InAlGa₂P₂Bi₂ (Amm2) by WC (remark: doubtful: it includes the strain energy of another functional's geometry) -> mixing energy relative to InGa₃P₂Bi₂ and InAl₃P₂Bi₂ in the Amm2 structure 2.589 meV/atom
ε-indium monoselenide, shear strain of +2.25% between the [11̄00] and [0001] directions by DD-RSH-CAM -> calculated minimum direct band gap 1.500 eV [experiment: unstrained InSe (P-6m2): band gap 1.31 eV (4 K, near-band-edge photoluminescence peak)]
Mg4IrRhSn2 (P-6m2) by MS-PBEl -> volume 19.3 Å^3/atom
hafnium vanadium carbide HfV₂C₂ (R3̄m) by AM05 -> formation energy from the elements -0.59 eV/atom